DFT results

compound & symmetry & system & theory & remark & result & experiment \\
\hline
BaMnAsF & P4/nmm, tetragonal & - & r²SCAN+rVV10 & - & formation energy from the elements -2.24 eV per atom & - \\
SrGa$_2$Br$_6$ (strontium gallium bromide) & Pnma, orthorhombic & - & r²SCAN & - & ρ 4.00 g/cm^3; energy above the convex hull of competing phases -8 meV/atom; cohesive energy E$_c$ 3.12 eV per atom & - \\
beta-GaS & P6$_3$/mmc, hexagonal & - & r²SCAN & - & formation energy from the elements -0.78 eV per atom & formation enthalpy -210 kJ/mol (298 K, thermochemical tables) \\
Cs$_2$Cd$_2$BiSb (cesium cadmium bismuth antimonide) & Pmm2, orthorhombic & - & r²SCAN+rVV10 & - & mean atomic volume 40.9 Å³ per atom & - \\
Ba-Sn compound BaSn & Pm$\bar{3}$m, cubic & - & r²SCAN, for the best-conducting or the mean polarisation & - & lowest plasmon energy for the most conductive or the average polarisation 9.76 eV & - \\
CaNiAs & P63/mmc & wavelength: 633, thickness: 10 & GGA-PBEsol & - & a* -10; CIE b* 11; C*$_{ab}$ 15; total solar absorptance of a smooth, flat surface 47 %; visible light transmittance of a film 10 nm thick 49 %; hyperbolic window width ΔE 0.23 eV & - \\
Er6MgPb & Fm-3m & - & r²SCAN & 4f moments left out & magnetization M 0.27 μB/atom & - \\
K2InTaSe4 & I-42m & - & HSE & - & theoretical VBM–CBM gap 2.21 eV & - \\
delafossite CuTaN$_2$ & R$\bar{3}$m, rhombohedral & - & r²SCAN+rVV10 & - & ρ 9.21 g/cm^3; energy above the convex hull of competing phases 145 meV/atom; cohesive energy E$_c$ 6.25 eV per atom & - \\
RbNbO$_3$ (rubidium niobium oxide) & R3m, rhombohedral & - & at 0 K, r²SCAN & - & maximum r$_{ij}$^S 25.83 pm/V; maximum clamped electro-optic figure of merit n³r 254.1 pm/V; maximum ratio of clamped n³r to the dielectric constant in the field direction 14.75 pm/V & - \\
Si(OH)2F2 & P21/c & - & HSE & - & theoretical E$_g$ (direct) 8.63 eV & - \\
KNbN2 & I-42d & - & HSE & - & theoretical E$_g$ (direct) 3.31 eV; ρ 3.63 g/cm^3; energy above the convex hull of competing phases 5 meV/atom & - \\